Formula, Symmetry, Case, Theory, Remark, Result, lab value
AlWMo intermetallic, I4mm, -, PET-OMat-S (machine-learned potential), -, lowest optical phonon at the zone centre (negative if imaginary) 161.6 cm⁻¹, -
delta-titanium(II) hydride, -, -2.4% [111] uniaxial strain, DFT-PBEsol, -, lowest optical phonon at the zone centre (negative if imaginary) 1124 cm⁻¹, -
MnPt₅Ni₆ intermetallic, P4/mmm, ε_biax = +2% in the (001) plane, PET-OMat-S (machine-learned potential), -, "energy relative to the unstrained cell 6.669 meV/atom; mean in-plane stress, positive in tension 3.771 GPa", -
AlBN₂, P3m1, -, GW (G0W0 from PBE), -, theoretical band gap 3.0 eV, -
potassium sodium copper chloride (K₃NaCuCl₆), R-3m, -, hybrid DFT (HSE06), "doubtful: the run may have ended in a false, metastable or unconverged electronic or spin state", theoretical band gap 0.0 eV, -
lithium tantalum niobium oxide (Li₂TaNbO₆), R3, +1.5% [1-100] uniaxial strain, DFT-PBEsol, -, volume 11 Å³/atom, -
tantalum vanadium carbide (TaVC₂), P4/mmm, -, PET-OMat-S (machine-learned potential), without LO-TO splitting, highest zone-center phonon 674 cm-1, -
ruthenium monoaluminide (RuAl), P-6m2, -, revPBE, -, volume 14 Å³/atom, RuAl (Pm-3m): volume 13.39 Å³/atom (diffraction)